DFT results

r2SCAN+SOC gives Sr2Ti2Bi2OF2 (space group I4/mmm) a volume of 20.2 Å³ per atom.

DFT (PBEsol) predicts that U2PtC2 (space group I4/mmm) has a volume of 15.0 Å³ per atom.

Stillinger-Weber (force field) predicts that CdZn2S3 (space group P31m) has a volume of 21.4 Å³ per atom.

DFT (PBEsol) gives LuY2Fe3Co6 (space group R-3m) a volume of 13.9 Å³ per atom.

r2SCAN meta-GGA gives SC16 GaAs (space group Pa-3) a volume of 21.1 Å³ per atom. Measurements on GaAs (F-43m) find a volume of 22.59 Å³/atom (diffraction).

DFT (PBEsol) gives CoAsO4 (space group Imma) a volume of 10.5 Å³ per atom.

SOGGA11 gives Cu3BiS4 (space group P-43m) a volume of 20.5 Å³ per atom.

DFT (PBEsol) gives Ti2Mn3Si (space group P63/mmc) a volume of 12.4 Å³ per atom.